Calculated properties

When a V_C^{0} center (site 3 of 3) in C3Nb2TaTi (R3m, #160) (28-atom host supercell, chemical potentials taken from the elemental phases) is calculated with PET-OMAD-S (machine-learned potential), the formation energy is 0.69 eV.
We ran r2SCAN on SrFe2O6 (P-31m) and found that its calculated band gap is 0.96 eV.
When Sr2OsRhO6 (R-3) is calculated with PBEsol, the formation energy is -1.82 eV/atom.
We ran HSE12s on F6LiSrZn (11-20) (P312, #149) (10.3 Å thick film) and found that its density of states within about 0.2 eV of the Fermi level is 0.664 states/eV per atom.
We ran LDA on a Cd_Si center (site 2 of 2) in 4H-CSi (P63mc, #186) (1/16 substitution) (remark: doubtful) and found that its net spin moment of the cell is 0.108 μB and its largest spin moment on one atom is 0.013 μB.
When a H_i^{0} center in cubic BaF2 (Ba-rich environment, 24 atoms per supercell) is calculated with r2SCAN, the formation energy is 2.25 eV.
We ran MS1 on AlAsIn3N3 (Pm, #6) and found that its density of states within about 0.4 eV of the Fermi level is 0.083 states/eV per atom.
We ran r²SCAN+SOC on the (100) surface of FrTl2Cl3 (I4/mmm) (7.0 Å film) and found that its electron affinity is 2.74 eV.
When CsIO6Pd (P312, #149) is calculated with HSE06, the calculated band gap is 3.37 eV.
We ran r2SCAN on a N_i^{0} center in Au2RuZr (P4/mmm, #123) (supercell of 32 atoms) and found that its largest shift of a host atom is 0.198 Å.
When a neutral Zn vacancy (site 1 of 3) in La2AgZn4Ge3 (P-4m2) (30-atom cell, from the pure elements) is calculated with optB88-vdW (remark: doubtful: it includes the strain energy of another functional's geometry), the formation energy is 0.31 eV.
When monoclinic wolframite NbO4Sc is calculated with RS-DDH, the calculated widest gap near the Fermi level is 5.489 eV and the calculated gap between filled and empty levels is 5.489 eV. When it is measured, the band gap is 4.8 eV (monoclinic wolframite-type, powder, UV-vis diffuse reflectance).
We ran r²SCAN+rVV10 on Co4CuTi (F-43m, #216) (remark: doubtful) and found that its density of states within about 0.4 eV of the Fermi level is 0.899 states/eV per atom, its spin polarisation near the Fermi level is -52.78 % and its largest spin moment on one atom is 1.747 μB.
When CoCu2 (11-20) (P-6m2, #187) (7.4 Å thick film) is calculated with HSE06, the net magnetic moment is 0.66 μB/atom.
We ran r2SCAN on Pt substituting for Ge in alpha-quartz GeO2 (P3121) (1 in 9) and found that its substitution energy is 6.80 eV.
When C2CuGaNb4 (11-20) (P-6m2, #187) (7.8 Å thick film) is calculated with PBEsol, the mean distance to the nearest neighbour is 2.248 Å, the distance between the film's outermost nuclei is 6.249 Å and the shortest distance between two atoms is 2.075 Å.
We ran r2SCAN on the (010) surface of NiSbAs (Pmn21) (9.8 Å film) and found that its calculated band gap is 0.00 eV.
We ran HSE06 on a Ge_Si center in Co2Si2Zr (I4/mmm, #139) (1/10 substitution) (remark: doubtful: it includes the strain energy of another functional's geometry) and found that its substitution energy is 0.85 eV.
We ran WC on a Bi_Cu center in CuN2P (I-42d, #122) (1/8 substitution) and found that its calculated widest gap near the Fermi level is 1.043 eV and its calculated gap between filled and empty levels is 0.000 eV.
When a V_Ba^{0} center in BaMnP2Rh (I-4m2, #119) (supercell of 25 atoms) is calculated with r2SCAN, the density of states within about 0.4 eV of the Fermi level is 0.589 states/eV per atom.
We ran HISS on Fe2MnNi3 (P4/nmm, #129) and found that its calculated band gap is 0.00 eV.
When AgPd14Sc (P4/mmm, #123) is calculated with r2SCAN, the lattice constant a is 5.556 Å and the lattice constant c is 7.893 Å.
We ran PBEsol on Ag2O4P (001) (Fddd, #70) (14.8 Å thick film) and found that its work function is 7.03 eV.
We ran PET-OMat-S (machine-learned potential) on FeIr3Zn2 (Cmmm, #65) and found that its lowest optical phonon at the zone centre (negative if imaginary) is 39.55 cm⁻¹.